crystal, symmetry, case, measured, theory, volume per atom [Å3/atom]
Pt2LaZn, P4/mmm, -, -, DFT-PBE, 19.6
In7N2P3As2, Imm2, -, -, rSCAN, 23.1
BAl2N2As, I-4m2, -, -, DFT (LDA), 11.7
tetragonal PbTiO3, -, +0.8% biaxial strain in the (110) plane, "unstrained PbTiO3 (P4mm): volume = 12.66 Å³/atom (90 K, diffraction)", DFT-PBEsol, 12.8
HfSn3O8, Fmm2, at 3 GPa, -, PET-OMat-S+D3(BJ) (machine-learned potential), 28.3
LiCu3Ru2S6, C2/m, -, -, rev-vdW-DF2, 18.8
Bi3SbTe6, Pm, -2.4% uniaxial strain along [100], -, rev-vdW-DF2, 34.1
AlN, P-6m2, -, AlN (P63mc): volume = 10.43 Å³/atom (diffraction), rSCAN, 8.8